First-principles data

[HSE12] CoCu5 [Pm]: calculated electronic band gap = 0.0 eV
[HSE06+D3(BJ)] Nb2Se3 [No. 156], free-standing 2D crystal, 2 layers: calculated electronic band gap = 0.0 eV; vs measured: bulk Nb2Se3 (P21/m): band gap = 0 eV (a metal, no gap)
[PBEsol] K2NbBr2I4 [No. 12]: formation enthalpy = -1.2 eV per atom
[PBEsol] InAlNSb [No. 156], neutral In vacancy (V_In), 36-atom cell: average DOS within approximately ±0.4 eV of the Fermi level = 0.202 states/eV per atom
[r²SCAN] rhombohedral BiFeO3 [R3c], Re substituting for Fe, 1 in 8: unit-cell edge length a = 5.609 Å, cell parameter along the c axis = 13.84 Å, mean distance between the dopant and its 6 nearest neighbours = 2.006 Å, atomic volume change ΔΩ/Ω0 = 0.916 %
[HSE06] (100) FrLiMgTe2 surface [No. 119], 6.9 Å film: avg. NN distance rNN = 2.922 Å, film thickness (nucleus to nucleus) = 4.914 Å, shortest nearest-neighbor distance = 2.579 Å
[r²SCAN] Ga6PAs5 [No. 146], neutral P-on-Ga antisite (P_Ga) (site 1 of 4), 24-atom cell, from the pure elements: defect formation energy = 2.8 eV
[HSE06] Cd2Sn2PAs3 [No. 5]: effective mass of electrons = 0.04 m₀
[r²SCAN] Hf3S2SeTe3 [No. 8], Bi on the Hf site (Bi_Hf) (next to 2 S, 1 Se and 3 Te), 1 in 9: average DOS within approximately ±0.4 eV of the Fermi level = 0.190 states/eV per atom
[HSE06] Hf6MoAl [No. 12], neutral Al-on-Hf antisite (Al_Hf) (12-fold site), 32-atom cell: average DOS within approximately ±0.4 eV of the Fermi level = 0.635 states/eV per atom
[PBEsol] (100) stannite CFTS surface, 13.5 Å film (remark: not the ground state): avg. NN distance rNN = 2.244 Å, film thickness (nucleus to nucleus) = 13.14 Å, shortest nearest-neighbor distance = 2.125 Å
[optB88-vdW] Mg2Pd4Sn3, (001) surface slab, about 9 Å thick ({0001} on the underlying hexagonal axes), with Ga for the outermost Sn: work function Φ = 4.8 eV
[r²SCAN] NbMoSi [No. 62], neutral Si vacancy (V_Si), 24-atom cell, from the pure elements: defect formation energy = 3.1 eV
[PBEsol] BeCdSe2 [Pmn21], (100) surface, 9.7 Å film: electron affinity (EA) = 3.8 eV
[PBEsol] Ca4Pt2Pd, (0001) surface slab, about 8 Å thick (on the ordered crystal's own axes), with Sr for the outermost Ca (remark: doubtful): work function Φ = 2.3 eV
[r²SCAN] Be12Nb [No. 139], neutral Nb vacancy (V_Nb), 52-atom cell, Nb-rich: defect formation energy = 4.1 eV